{"compound": "Nb2 Se5", "space_group": "I4/mmm", "method": "DFT (PBE)", "mean atomic volume [Å3/atom]": 40}
{"compound": "Mn2Co5Pt3", "space_group": "P3m1", "method": "PET-OMat-S (machine-learned potential)", "modulus of rigidity (Hill average) [GPa]": 67.35, "E_VRH [GPa]": 179.5, "elastic constant C11 [GPa]": 327.3, "elastic constant C12 [GPa]": 99.43, "elastic constant C13 [GPa]": 107.8, "elastic constant C33 [GPa]": 324.3}
{"compound": "Ru3Ir", "space_group": "Pmm2", "method": "DFT (PBEsol)", "mean atomic volume [Å3/atom]": 13}
{"compound": "Mo4 S1 Te7", "space_group": "Cm", "system": "+2% biaxial strain parallel to (001), zero out-of-plane strain", "method": "rev-vdW-DF2", "mean nearest-neighbor separation [Å]": 2.655, "minimum first-shell distance around Te [Å]": 2.719, "longest center-to-vertex distance in the Te coordination polyhedron [Å]": 2.761}
{"compound": "Ga1 In3 N6 Sc2", "space_group": "P4mm", "system": "uniaxial strain ∥ [001]: +2.4%", "method": "DFT (PBE)", "mean atomic volume [Å3/atom]": 12}
{"compound": "cubic SrF₂", "space_group": "Fm3̄m", "system": "(110) in-plane biaxial strain of +0.5%", "method": "DFT (r2SCAN)", "strain-induced change in total energy [meV atom⁻¹]": 0.327, "mean biaxial stress (tension positive) [GPa]": 0.635}
{"compound": "Hf1 Nb1 O8 Ti2", "space_group": "Cmm2", "system": "uniaxial strain ∥ [100]: +2%", "method": "DFT (PBE)", "average DOS within approximately ±0.4 eV of the Fermi level [states/eV per atom]": 0.343, "spin polarization near EF [%]": 38.99, "largest atomic spin magnetic moment [Bohr magnetons]": 0.252}
{"compound": "β-Zr₂N₂S", "method": "PBE+SOC", "directionally averaged hole effective mass (harmonic mean) [m_0]": 0.463}
{"compound": "N3 Sc2 Y1", "space_group": "C2/m", "system": "(100) in-plane biaxial strain of +3%", "method": "DFT (r2SCAN)", "remark": "doubtful", "strain-induced change in total energy [meV atom⁻¹]": 29.33}
{"compound": "Si4 Ti1 W1", "space_group": "Amm2", "system": "(001) in-plane biaxial strain of -1.2%", "method": "DFT (r2SCAN)", "calculated energy gap [eV]": 0.0}
{"compound": "S3 W1", "space_group": "P6/mmm", "method": "DFT (r2SCAN)", "average DOS within approximately ±0.4 eV of the Fermi level [states/eV per atom]": 0.522}
{"compound": "hexagonal CsMgCl₃", "space_group": "P6₃/mmc", "system": "+1.5% axial strain along [0001] at fixed cross-section", "expt.": "unstrained CsMgCl3 (P63/mmc): band gap = 8.5 eV", "method": "HSE03", "calculated energy gap [eV]": 6.1}
{"compound": "Mg2Zn3O5", "space_group": "R-3m", "system": "at 3 GPa", "method": "DFT (r2SCAN)", "me* [m_0]": 0.29}
{"compound": "K3ClI2", "space_group": "P-3m1", "method": "WC", "directionally averaged hole effective mass (harmonic mean) [m_0]": 1.197}
{"compound": "Cu2 La1", "space_group": "P6/mmm", "method": "DFT (r2SCAN)", "E_f [eV per atom]": -0.2}
{"compound": "B2 ScRu", "space_group": "Pm-3m", "expt.": "volume = 16.43 Å³/atom (diffraction)", "method": "MACE-MPA-0 (machine-learned potential)", "mean atomic volume [Å3/atom]": 17}
{"compound": "Nb1 O10 Ti5", "space_group": "Amm2", "method": "DFT (r2SCAN)", "mean atomic volume [Å3/atom]": 12}
{"compound": "Pb4 S1 Se1 Te2", "space_group": "C2/m", "system": "uniaxial strain ∥ [100]: +1.5%", "method": "DFT (LDA)", "longest center-to-vertex distance in the S coordination polyhedron [Å]": 2.967, "average strain perpendicular to the loading direction [%]": -0.511}
{"compound": "Ag3VO4", "space_group": "P-1", "system": "+3% biaxial strain in the (001) plane, other dimensions held", "method": "DFT (r2SCAN)", "me* [m_0]": 2.18}
{"compound": "h-BN", "space_group": "P63/mmc", "expt.": "volume = 9.04 Å³/atom (diffraction)", "method": "DFT (LDA)", "mean atomic volume [Å3/atom]": 9}
{"compound": "zinc-blende SiGe", "space_group": "F-43m", "system": "-1.5% biaxial strain in the (001) plane", "expt.": "Si0.5Ge0.5 (alloy, amorphous): optical gap = 1.43 eV (film, hydrogenated a-Si,Ge:H, about 50 at.% Ge, magnetron sputtered, Tauc plot)", "method": "hybrid DFT (HSE06)", "calculated energy gap [eV]": 1.0}
{"compound": "Ba2 O9 Sr1 Ti3", "space_group": "Cmmm", "system": "uniaxial strain ∥ [100]: -1.6%", "method": "DFT (r2SCAN)", "remark": "doubtful", "directionally averaged hole effective mass (harmonic mean) [m_0]": 1.175}
{"compound": "Ba1 Hf1 O6 Sr1 Zr1", "space_group": "Pmmm", "method": "SevenNet-0 (machine-learned potential)", "E_f [eV per atom]": -3.3}
{"compound": "Al2 P1 Sb1", "space_group": "R3m", "system": "+1.6% biaxial strain parallel to (0001), zero out-of-plane strain", "method": "DFT (PBE)", "frequency of the lowest Γ-point optical mode (negative values denote imaginary frequencies) [cm-1]": 79.60}
{"compound": "O9 Pb2 Sr1 Ti3", "space_group": "Cmmm", "system": "pressurized to 4 GPa", "method": "DFT (r2SCAN)", "cell parameter a [Å]": 5.522, "length of lattice vector b [Å]": 16.57, "lattice parameter c [Å]": 3.905, "calculated density [g/cc]": 7.340, "mean nearest-neighbor separation [Å]": 2.111, "⟨d⟩ from the Pb site to its 12 NNs [Å]": 2.769}
{"compound": "Au2 Cu1 In1 Sn4", "space_group": "P2/m", "system": "uniaxial strain ∥ [100]: +2.25%", "method": "r²SCAN+D3(BJ)", "average DOS within approximately ±0.2 eV of the Fermi level [states/eV per atom]": 0.408}
{"compound": "Ge1 O2 Sn1 Sr6", "space_group": "Pmma", "system": "ordered Pmma structure with 67% unlike-atom pairs", "method": "DFT (PBEsol)", "E_f [eV per atom]": -1.5}
{"compound": "Al1 Ga1 Na1", "space_group": "P4/nmm", "method": "DFT (PBEsol)", "remark": "doubtful", "lattice parameter c [Å]": 7.818, "⟨d⟩ from the Ga site to its 4 NNs [Å]": 2.699}
{"compound": "Cd1 Pb3 Sn2 Te6", "space_group": "Amm2", "system": "(100) in-plane biaxial strain of -3%", "method": "MACE-MPA-0 (machine-learned potential)", "strain-induced change in total energy [meV atom⁻¹]": 20.15, "mean biaxial stress (tension positive) [GPa]": -3.527}
{"compound": "B8 Fe1 W3", "space_group": "P3m1", "method": "DFT (PBE)", "average DOS within approximately ±0.4 eV of the Fermi level [states/eV per atom]": 0.295, "spin polarization near EF [%]": -18.00, "largest atomic spin magnetic moment [Bohr magnetons]": 1.474}
{"compound": "Ge1 Se1", "system": "two-dimensional structure", "method": "HSE06@PBE", "calculated energy gap [eV]": 1.5}
{"compound": "Hf1 N4 Ti3", "space_group": "C2/m", "system": "(100) in-plane biaxial strain of -3%", "method": "DFT (r2SCAN)", "longest center-to-vertex distance in the N coordination polyhedron [Å]": 2.170, "lattice strain perpendicular to the (100) planes [%]": 2.190}